Calculated properties

Task: estimate the r²SCAN+rVV10 result for BiZn₆InSn₄O₆ in Pm, no. 6.
Answer: average volume per atom 17.0 Å^3/atom

Q: What does r²SCAN give for BiBO₃ in Cc, no. 9?
A: The average volume per atom is 12.9 Å^3/atom.
Experimentally, BiBO3 (P21/c) has a volume of 13.07 Å³/atom (diffraction).

Task: estimate the r²SCAN+U result for hulsite (Fe₃O₂(BO₃)).
Answer: average volume per atom 10.0 Å^3/atom
When it is measured, the volume is 9.95 Å³/atom (diffraction).

Q: What does r²SCAN give for KNaIn₂S₄ in R3̄m, no. 166?
A: The average volume per atom is 22.4 Å^3/atom.

Q: What does r²SCAN+rVV10 give for Ir₃In₃As₄ in Im3̄m, no. 229?
A: The average volume per atom is 18.3 Å^3/atom.

Task: estimate the r²SCAN result for Cu2GaS3 in Fdd2.
Answer: average volume per atom 18.2 Å^3/atom

Task: estimate the r²SCAN result for ZnTi₂O₄ in P4₁2₁2, no. 92.
Answer: average volume per atom 10.8 Å^3/atom

Q: What does r²SCAN give for BaYCuTe₃ in Cmcm, no. 63?
A: The average volume per atom is 31.5 Å^3/atom.
Measurements on it find a volume of 30.44 Å³/atom (diffraction).

Q: What does HSE06 give for TiGe2O6 in P312?
A: The average volume per atom is 9.5 Å^3/atom.

Task: estimate the r²SCAN result for Ti5Ge3 in P63/mcm.
Answer: average volume per atom 16.0 Å^3/atom
Experimentally, it has a volume of 16.06 Å³/atom (diffraction).

Q: What does rev-vdW-DF2 give for NaPtAsS₂ in P2₁, no. 4?
A: The average volume per atom is 21.9 Å^3/atom.

Q: What does r²SCAN give for Sr₆Ti₄IrNbV₁₂O₄₈ in P1, no. 1?
A: The average volume per atom is 14.4 Å^3/atom.